Compound & Symmetry & Case & Theory & Remark & Highest optical phonon frequency at Γ [cm⁻¹] & experiment \\
\hline
ordered Ga$_{0.5}$Al$_{0.5}$P & P$\bar{4}$m2 & -1% biaxial strain in the (001) plane & DFT-PBE & without LO-TO splitting & 428 & - \\
Mg3Y2As4 & P-43m & -0.75% biaxial strain in the (001) plane & DFT-PBE & without LO-TO splitting & 308 & - \\
Hg$_{6}$SeS$_{2}$Te$_{3}$ & P31m & - & DFT-PBEsol & without LO-TO splitting & 249 & - \\
MnFe2Pt4Ni5 & Pmmm & - & PET-OMat-S (machine-learned potential) & without LO-TO splitting & 248 & - \\
TeSe & P3221 & -1.6% biaxial strain in the (0001) plane & DFT (LDA) & without LO-TO splitting & 182 & - \\
ZnO & F-43m & +1.8% shear strain between [001] and [110] & Tersoff (force field) & without LO-TO splitting & 663 & ZnO (P63mc): highest zone-centre phonon 552 cm⁻¹ (the silent B1 mode, at 10 K, by inelastic neutron scattering, on a single crystal) \\
NbTaSiGe & Pmmm & - & PET-MAD-S 1.6 (machine-learned potential) & without LO-TO splitting & 345 & - \\
InAlAsSb & R3m & -0.5% uniaxial strain along [0001] & PET-OMAD-S (machine-learned potential) & without LO-TO splitting & 342 & - \\
AgIn & P$\bar{6}$m2 & +2.25% uniaxial strain along [11-20], other dimensions held & RPBE & without LO-TO splitting & 133 & - \\
Cu$_{2}$InGaO$_{4}$ & P$\bar{3}$m1 & - & MACE-MPA-0+D3(BJ) (machine-learned potential) & without LO-TO splitting & 679 & - \\
SiSn & Fm-3m & +1.5% biaxial strain in the (001) plane, other dimensions held & DFT-PBE & without LO-TO splitting & 191 & - \\
WGe2 & I4/mmm & +0.5% biaxial strain in the (100) plane & DFT-PBEsol & without LO-TO splitting & 265 & - \\
La$_{2}$ScAlO$_{6}$ & P4/mmm & - & MACE-MPA-0 (machine-learned potential) & without LO-TO splitting & 710 & - \\
Al$_{3}$NP$_{2}$ & P3m1 & -1.5% biaxial strain in the (0001) plane & DFT-r2SCAN & without LO-TO splitting & 694 & - \\
trigonal Mg₃SSeTe & P3m1, no. 156 & - & SevenNet-0 (machine-learned potential) & without LO-TO splitting & 326 & - \\
magnesium telluride & P6$_{4}$22 & - & DFT-PBEsol & without LO-TO splitting & 295 & - \\
GeSi2 & P-3m1 & +2.4% uniaxial strain along [1-100] & DFT-PBEsol & without LO-TO splitting & 486 & - \\
MnSiO4 & Cmmm & - & DFT-PBE & not the ground state; without LO-TO splitting & 829 & - \\
CdZnSe2 & R3m & - & MACE-MPA-0 (machine-learned potential) & without LO-TO splitting & 194 & - \\
TaAl & P4/mmm & - & DFT-PBEsol & without LO-TO splitting & 303 & - \\
ordered Mg$_{0.75}$Zn$_{0.25}$O & Pm$\bar{3}$m & +0.75% shear strain between [001] and [110] & DFT-r2SCAN & without LO-TO splitting & 532 & - \\
rock-salt titanium(III) nitride & Fm$\bar{3}$m & +2.25% biaxial strain in the (001) plane, other dimensions held & PET-OMAD-S (machine-learned potential) & without LO-TO splitting & 527 & - \\
MoSi2-type Cr$_{2}$Al & - & - & DFT-PBEsol & without LO-TO splitting & 394 & - \\
lithium hexafluoroarsenate(V) & R$\bar{3}$ & on the lattice of LiPF6 & DFT-PBEsol & without LO-TO splitting & 674 & unstrained LiAsF6 (R-3): highest zone-centre phonon 712 cm⁻¹ (powder, infrared absorption) \\
InSbSe3 & R3m & - & PET-OMAD-S (machine-learned potential) & without LO-TO splitting & 193 & - \\
MoAsBr & R3m & at 2 GPa & PET-MAD-S 1.6+D3(BJ) (machine-learned potential) & without LO-TO splitting & 322 & - \\
tetragonal strontium titanium trioxide & - & - & DFT-PBEsol & without LO-TO splitting & 820 & SrTiO3 (cubic perovskite, Pm-3m): highest zone-centre phonon 546.1 cm⁻¹ (single crystal, 300 K, FTIR reflectivity) \\
Ti3WCo8 & R3m & - & SevenNet-l3i5 (machine-learned potential) & without LO-TO splitting & 369 & - \\
B2 AuZn & Pm-3m & -3.6% biaxial strain in the (001) plane, other dimensions held & SevenNet-0 (machine-learned potential) & without LO-TO splitting & 140 & - \\
Li2SrGa2 & I4/mmm & +3% biaxial strain in the (001) plane & DFT-PBEsol & without LO-TO splitting & 331 & - \\
monoclinic caesium dihydrogen phosphate & P2$_{1}$/m & -1.5% uniaxial strain along [001] & DFT-PBEsol & without LO-TO splitting & 2518 & unstrained CsH2PO4 (P21): highest zone-centre phonon 2680 cm⁻¹ (80 K, Raman) \\
wurtzite InAs & P63mc & - & PET-MAD-S 1.6+D3(BJ) (machine-learned potential) & without LO-TO splitting & 214 & InAs (P63mc): highest zone-centre phonon 217.2 cm⁻¹ (nanostructure, 78 K, Raman scattering) \\